First-principles data

Task: estimate the r²SCAN result for CaYCo in Cmcm, orthorhombic (↑↓↑↓ spin stacking of (100) planes).
Answer: density of states within about 0.4 eV of the Fermi level 0.831 states/eV per atom, largest spin moment on one atom 1.389 μB and energy relative to the ferromagnetic start 0.45 meV per Co atom

Q: What does PET-MAD-S 1.6 (machine-learned potential) give for TiW₂Cu in P4mm, tetragonal?
A: The elastic constant C44 is 89.54 GPa, the Poisson's ratio (Hill average) is 0.298, the longitudinal speed of sound in a polycrystal is 4.750 km/s, the transverse speed of sound in a polycrystal is 2.547 km/s and the elastic Debye temperature is 343.5 K.

Q: What does HSE06+D3(BJ) give for HfTi₃S₈ in R-3m, rhombohedral?
A: The computed smallest direct gap is 0.775 eV.

Task: estimate the HSE result for AuAlSnSe₄ in I-4, tetragonal.
Answer: elastic Debye temperature 189.6 K

Task: estimate the PBEsol+U result for NiCo₂TiO₆ in R3, rhombohedral.
Answer: largest spin moment on one atom 2.184 μB

Q: What does optB86b-vdW give for NbV₃Rh₁₂ in Im-3m, cubic?
A: The density of states within about 0.4 eV of the Fermi level is 0.742 states/eV per atom.

Q: What does HSE give for La₃Pd₄Ag₄ in Immm, orthorhombic?
A: The formation energy is -0.61 eV/atom.

Q: What does PET-OMAD-S (machine-learned potential) give for Cd₂PtSSe₂ in P-3m1, trigonal?
A: The volume is 20.0 Å³/atom.

Task: estimate the PET-OMat-S (machine-learned potential) result for Hf2MnIn in P4/mmm (remark: without LO-TO splitting).
Answer: highest zone-center phonon frequency 190 cm-1

Q: What does HSE give for Fe₇SnAl₄ in P-3m1, trigonal?
A: The formation energy is -0.06 eV/atom.

Task: estimate the DFT-LDA result for NiAl₂S₄ in C2/m, monoclinic.
Answer: net magnetic moment 0.00 μB/atom

Q: What does PET-OMat-S (machine-learned potential) give for Ag₆CdGe in P4/mmm, tetragonal (remark: without LO-TO splitting)?
A: The highest zone-center phonon frequency is 146 cm-1.

Q: What does rVV10 give for C₅H₅Br₅ in P2₁/c, monoclinic (at 4 GPa)?
A: The volume is 13.7 Å³/atom.
As measured, C5H5Br5 (P21/c) at ambient pressure has a volume of 16.50 Å³/atom (150 K, diffraction).

Q: What does rVV10 give for C₈H₈ClNO₆ in P-1, triclinic (at 4 GPa)?
A: The mean electron effective mass is 2.11 m_e.

Task: estimate the r²SCAN+rVV10 result for C₁₂H₄P₂Se₂ in P-1, triclinic (remark: doubtful).
Answer: hole mass (harmonic mean over directions) 1.843 m_e

Task: estimate the EAM (force field) result for Fe2Co2Ni in R3m (remark: without LO-TO splitting).
Answer: highest zone-center phonon frequency 291 cm-1

Q: What does GGA-PBEsol give for PbGe₄ in R-3m, rhombohedral?
A: The density of states within about 0.2 eV of the Fermi level is 0.330 states/eV per atom.

Task: estimate the GGA-PBEsol result for La3TiSb5 in P63/mcm.
Answer: formation energy -1.04 eV/atom

Task: estimate the r²SCAN result for Na₃CrCl₆ in P-31c, trigonal.
Answer: lowest optical phonon at the zone centre (negative if imaginary) 43.05 cm⁻¹

Task: estimate the HISS+SOC result for Y2OsPt3Si4 in P-4m2 (+1.2% biaxial strain in the (001) plane).
Answer: density of states within about 0.2 eV of the Fermi level 0.224 states/eV per atom

Q: What does r²SCAN give for In3AlO in Pm-3m?
A: The volume is 21.2 Å³/atom.

Q: What does rSCAN give for Ca₂Ir₃Si in R-3m, rhombohedral?
A: The density of states within about 0.2 eV of the Fermi level is 0.563 states/eV per atom.

Q: What does DFT-LDA give for SiS₃ in P2₁/m, monoclinic (at 1.5 GPa)?
A: The density of states within about 0.2 eV of the Fermi level is 0.278 states/eV per atom.

Q: What does r²SCAN+rVV10 give for Bi₂Se₃ in P31c, trigonal ((10-10)-plane biaxial strain: +1%) (remark: doubtful)?
A: The hole mass (harmonic mean over directions) is 0.568 m_e.
Experimentally, unstrained Bi2Se3 (R-3m) has a hole mass of 0.12 m_e.